Calculated properties

## VRu2Zn (space group P4/mmm)
r2SCAN results
lowest optical-branch frequency at the BZ center (negative for an imaginary mode): 89.40 cm⁻¹

## Rb2YSbTe4 (space group P2/m)
optB88-vdW results
cell volume per atom: 37.8 Å³/atom

## MgCdZn2TeS3 (space group Cm)
PBEsol results
ΔHf: -0.78 eV atom⁻¹

## lanthanum indium sulfide LaInS2 (space group R-3m)
PBEsol results
cell volume per atom: 32.7 Å³/atom

## KAcSnPbSe4 (space group I-4m2)
HSE06 results
density ρ: 6.147 g/cm^3
mean nearest-neighbour distance: 3.089 angstrom
unit-cell parameter a: 6.247 angstrom
cell parameter along the c axis: 12.57 angstrom
mean interatomic distance between lead and its 6 nearest neighbouring atoms: 3.147 angstrom
mean interatomic distance between tin and its 6 nearest neighbouring atoms: 3.114 angstrom

## Mg2CdSe3 (space group Cc)
TM results
ΔHf: -1.00 eV atom⁻¹

## NaIrTe2 (space group P63/mmc), -0.75% biaxial strain in the (0001) plane
PBEsol results
strain energy per atom: 1.135 meV/atom
average in-plane stress (tensile positive): -0.943 GPa

## beryllium indium aluminum sulfide BeInAlS4 (space group I-4)
r2SCAN results
ε∞ (isotropic average): 5.054
long-wavelength index of refraction (isotropic average): 2.248
birefringence n∥ − n⊥ relative to the optic axis: -0.035

## calcium selenide Ca2Se3 (space group I41md)
PET-OMat-S (machine-learned potential) results
remark: without LO-TO splitting
highest Γ-point phonon frequency: 209 cm⁻¹

## ZrPtGe (space group P-62m)
LAK results
near-Fermi-level density of states (DOS, window half-width ≈ 0.2 eV): 0.361 states/eV per atom

## Rb3AlGa2O6 (space group C2/m)
PBEsol results
lowest optical-branch frequency at the BZ center (negative for an imaginary mode): 72.30 cm⁻¹
ε∞ (isotropic average): 3.897
long-wavelength index of refraction (isotropic average): 1.974

## Ta4Nb3 intermetallic (space group P6/mmm), -2.4% biaxial strain parallel to (0001)
AM05 results
cell volume per atom: 17.6 Å³/atom

## tetragonal AgInS2, [100], [001] shear strain component = +1.5%
HSE06 results
calculated energy gap: 1.52 eV
measured: unstrained AgInS2 (chalcopyrite, I-42d): band gap 1.9 eV (direct, at unspecified low temperature, electroreflectance)

## Y2HfN (space group Immm)
r²SCAN+D3(BJ) results
near-Fermi-level density of states (DOS, window half-width ≈ 0.2 eV): 0.682 states/eV per atom
average vF: 2.955 10⁵ m/s

## orthorhombic CaF2
PBEsol+D3 results
cell volume per atom: 11.9 Å³/atom
measured: CaF2 (Fm-3m): volume 13.50 Å³/atom (100 K, diffraction)

## BaSr2Al3Sn3H3 (space group R3)
PBEsol results
hole eff. mass (directional harmonic avg.): 0.677 m_e
Voigt–Reuss–Hill shear modulus: 33.49 GPa
E_VRH: 79.95 GPa
stiffness matrix element C11: 116.5 GPa
stiffness matrix element C12: 31.04 GPa